Calculated properties

Calculations on ZrSb (Cmcm) with r2SCAN yield an E_f of -0.6 eV/atom. Calculations on a neutral Ni vacancy defect in MoNiPt (Pmmn) (at the Ni-rich extreme) with r2SCAN yield a defect formation enthalpy ΔH_f of 2.0 eV. Calculations on Ta3SiTe6 (Pnma) with HSE06 yield a calculated band-gap energy of 0.0 eV. Calculations on rhombohedral LaCuO₃ with HSE06 yield a volume of 11 Å^3/atom. When LaCuO3 (R-3c) is measured, the volume is 11.54 Å³/atom (diffraction). Calculations on CsHg (P1̄) with r2SCAN+rVV10 yield a bulk modulus K of 9 GPa. With r2SCAN, we obtain for Ce₆VO₁₂ (R3̄) a largest site-resolved magnetic moment of 1.54 Bohr magnetons, a net magnetization of 0.21 T, a modulus of the electron spin polarization P(E_F) of 100 % and an energy by which FM order is favored over the best competing order of 78 meV per magnetic atom. With r2SCAN, we obtain for the (11-21) surface of Ni2CuGe3 (P63/mcm) a vacuum work function of 4.5 eV. Calculations on CaBe2Ge2-type PrNi₂As₂ with r2SCAN (remark: 4f moments left out) yield a net magnetic moment μ of 0.0 μB/atom. Calculations on ordered Ga₁.₁₂₅Al₀.₈₇₅O₃ (P1) with r2SCAN yield an E_f of -2.6 eV/atom. Calculations on the (010) surface of Na2W2O7 (P21/c) with r2SCAN yield a surface energy σ of 0.1 J/m². Calculations on interstitial H in Cs3CaSn2Br9 (Pnma) with r2SCAN+rVV10, against HSE06's band edges yield an ionisation energy of the defect's deepest level with respect to the closer band edge of 1.38 eV, a donor CTL below the CB minimum of 2.06 eV and an acceptor ionization energy of 1.38 eV. With HSE06, we obtain for In₄Al₂S₉ (Cmc2₁) a calculated band-gap energy of 2.7 eV.